First-principles data

HSE06@PBE run on Al2GaPAs2(100) slab in Imm2, no. 44, 7.9 Å thick film finished: calculated band gap E_g = 1.81 eV
HSE03 run on Pb2SeTe(11-20) slab in R-3m, no. 166, 8.8 Å thick film finished: calculated band gap E_g = 1.22 eV; vs experiment: bulk PbSe0.5Te0.5 (alloy, Fm-3m): band gap 0.3 eV (300 K, optical gap)
HSE06@PBE run on W2MoS5Se in Cm, no. 8, ultrathin sheet, layer count 1 finished: calculated band gap E_g = 2.26 eV
HSEsol run on Ga4GeS8(110) slab in C2/m, no. 12, 7.0 Å thick film (remark: doubtful: the cells may differ in a second way, such as a distortion that only some of them made, so their differences needn't come from the stated change) finished: calculated band gap E_g = 2.94 eV
r2SCAN run on NiCu5(010) slab in C2/m, no. 12, 7.5 Å thick film finished: calculated band gap E_g = 0.00 eV
LDA run on boron monophosphide in P-6m2, no. 187 finished: calculated band gap E_g = 0.58 eV; vs experiment: BP (adamantine, F-43m): band gap 2.0 eV (300 K)
HSE06@PBE run on MgHgTe2(11-20) slab in R3m, no. 160, 6.9 Å thick film finished: calculated band gap E_g = 1.97 eV
PBE run on CsRbNa4B2O6 in Pmm2 finished: calculated band gap E_g = 3.05 eV
revPBE run on beta-tungsten diphosphide(010) slab, 16.6 Å thick film finished: calculated band gap E_g = 0.00 eV; vs experiment: bulk WP2 (Cmc21): band gap 0 eV (a metal, no gap)
HSE06@PBE run on In2Al2Se3S3 in C2, no. 5 finished: calculated band gap E_g = 1.62 eV
r2SCAN+D3(BJ) run on diantimony triselenide in Pnma, no. 62, ultrathin sheet, number of layers: 3 finished: calculated band gap E_g = 0.95 eV; vs experiment: bulk Sb2Se3 (orthorhombic, Pnma): band gap 1.2 eV (0 K, approximate)
r2SCAN+rVV10 run on H2NiO2 in P-3m1, no. 164, ultrathin sheet, number of layers: 2 finished: calculated band gap E_g = 1.91 eV; vs experiment: H2NiO2 (P-3m1): optical gap 3.7 eV (approximate, p-type, discharged electrode material, optical absorption)
rVV10 run on TiNbVN3 in C2, no. 5 finished: calculated band gap E_g = 0.00 eV
revPBE run on berndtite (stannic sulfide) in P-3m1, no. 164, ultrathin sheet, layer count 1 finished: calculated band gap E_g = 1.63 eV; vs experiment: SnS2 (P-3m1): band gap 2.27 eV (monolayer)
LDA run on PtAl, (001)-cut slab, ≈7 Å thick, Al → Ge substitution at the outermost Al sites finished: calculated band gap E_g = 0.00 eV
PBEsol+D3(BJ) run on HgGeNAs in P3m1, no. 156 finished: calculated band gap E_g = 0.00 eV
PBEsol run on vanadium(IV) oxide, (100)-cut slab, ca. 9 Å thick finished: calculated band gap E_g = 0.00 eV
r2SCAN run on yttrium monoaluminate(11-20) slab in R-3c, no. 167, 5.3 Å thick film finished: calculated band gap E_g = 4.66 eV
HSE03 run on indium(II) telluride in I4/mcm, no. 140 finished: calculated band gap E_g = 0.00 eV; vs experiment: band gap 0.22 eV (polycrystal, optical absorption)
PBEsol run on Mg3Cd, (111)-cut slab, ca. 13 Å thick finished: calculated band gap E_g = 0.00 eV
HSE06@PBE run on GaAl2P3 in Cc, (010) surface, 17.5 Å film finished: calculated band gap E_g = 1.85 eV
PBE+D3 run on BGaAlP3(010) slab in Imm2, no. 44, 5.4 Å thick film finished: calculated band gap E_g = 0.00 eV
LAK run on SnPbSi4C5Ge in Cm, no. 8 finished: calculated band gap E_g = 0.00 eV
PBE+U run on Ca3MnO4(010) slab in C2/m, no. 12, 8.3 Å thick film finished: calculated band gap E_g = 1.21 eV